{"formula": "orthorhombic BaSrTe4O12", "sg": "Amm2", "xc": "r2SCAN", "volume [Å³/atom]": 14}
{"formula": "monoclinic Al2AsP", "sg": "P21/m", "xc": "PBEsol", "volume [Å³/atom]": 22}
{"formula": "monoclinic Li4Mg2Ag8ZnCd", "sg": "P2/m", "xc": "PBE", "volume [Å³/atom]": 17}
{"formula": "orthorhombic CrB4 (chromium tetraboride)", "sg": "Pnnm", "xc": "PBEsol", "volume [Å³/atom]": 7, "lab value": "CrB4 (Immm): volume 7.48 Å³/atom (293 K, diffraction)"}
{"formula": "hexagonal close-packed metallic silver", "xc": "PBEsol", "volume [Å³/atom]": 17, "lab value": "volume 17.81 Å³/atom (diffraction)"}
{"formula": "orthorhombic Mg6SiSnGe", "sg": "Imm2", "xc": "MACE-MPA-0+D3(BJ) (machine-learned potential)", "volume [Å³/atom]": 22}
{"formula": "orthorhombic GeScBiSe2Te2", "sg": "Pmm2", "xc": "PBE", "volume [Å³/atom]": 30}
{"formula": "orthorhombic Fe8Co4Ni3Pd", "sg": "Pmm2", "xc": "PET-OMat-S (machine-learned potential)", "volume [Å³/atom]": 12}
{"formula": "rock-salt baria", "sg": "Fm-3m", "xc": "MACE-MPA-0 (machine-learned potential)", "volume [Å³/atom]": 22}
{"formula": "monoclinic PdNi4", "sg": "C2/m", "xc": "r2SCAN", "volume [Å³/atom]": 12}
{"formula": "GaAl2Sb3", "sg": "P3m1", "xc": "PET-OMat-S (machine-learned potential)", "volume [Å³/atom]": 30}
{"formula": "open-framework Si (Si24)", "sg": "Cmcm", "xc": "SevenNet-l3i5 (machine-learned potential)", "volume [Å³/atom]": 22, "lab value": "Si (Fd-3m): volume 20.02 Å³/atom (298 K, diffraction)"}
{"formula": "alpha-elemental tin", "sg": "Fd-3m", "xc": "PBE", "volume [Å³/atom]": 37, "lab value": "volume 34.19 Å³/atom (diffraction)"}
{"formula": "trigonal CdZnO2", "sg": "P3m1", "xc": "PBEsol", "volume [Å³/atom]": 14}
{"formula": "monoclinic HfMoO5", "sg": "Pm", "xc": "r2SCAN+rVV10", "volume [Å³/atom]": 13}
{"formula": "trigonal PdPtSbBi", "sg": "P3m1", "xc": "MACE-MPA-0 (machine-learned potential)", "volume [Å³/atom]": 22}
{"formula": "zinc-blende SiGe", "sg": "F-43m", "xc": "r2SCAN", "volume [Å³/atom]": 21}
{"formula": "monoclinic Cs3KAg2Bi2", "sg": "Pm", "xc": "PBE", "volume [Å³/atom]": 44}
{"formula": "1T-HfSe2", "sg": "P-3m1", "xc": "optB88-vdW", "volume [Å³/atom]": 26}
{"formula": "monoclinic InGa2Se2S", "sg": "Cm", "xc": "PET-OMAD-S+D3(BJ) (machine-learned potential)", "volume [Å³/atom]": 24}
{"formula": "PbSb2Te4", "sg": "R-3m", "xc": "LDA", "volume [Å³/atom]": 32}
{"formula": "orthorhombic Ru4CoNiAl6", "sg": "Cmmm", "xc": "PBEsol", "volume [Å³/atom]": 13}
{"formula": "Ga4SbP3", "sg": "P-43m", "xc": "GFN1-xTB (tight binding)", "volume [Å³/atom]": 24}
{"formula": "W2MoS8O", "sg": "Cmmm", "xc": "PBE", "volume [Å³/atom]": 27}
{"formula": "monoclinic HfTaSe4", "sg": "C2/m", "xc": "PBE+D3(BJ)", "volume [Å³/atom]": 22}
{"formula": "monoclinic Mg6SSe2Te3", "sg": "Cm", "xc": "PBE", "volume [Å³/atom]": 30}
{"formula": "monoclinic Ag6NbVO8", "sg": "C2", "xc": "PW91", "volume [Å³/atom]": 16}
{"formula": "rhombohedral GdAlO3 (gadolinium orthoaluminate)", "sg": "R-3c", "xc": "MACE-MPA-0 (machine-learned potential)", "volume [Å³/atom]": 11, "lab value": "GdAlO3 (Pnma): volume 10.38 Å³/atom (295 K, diffraction)"}
{"formula": "orthorhombic SnSiO4", "sg": "Cmmm", "xc": "MACE-MPA-0+D3(BJ) (machine-learned potential)", "volume [Å³/atom]": 10}
{"formula": "CdZn5Se6", "sg": "P3m1", "xc": "vdW-DF-cx", "volume [Å³/atom]": 23}
{"formula": "monoclinic Sn4TeSSe6", "sg": "Cm", "xc": "LDA", "volume [Å³/atom]": 25}
{"formula": "trigonal GeTiO4", "sg": "P312", "xc": "PBEsol", "volume [Å³/atom]": 21}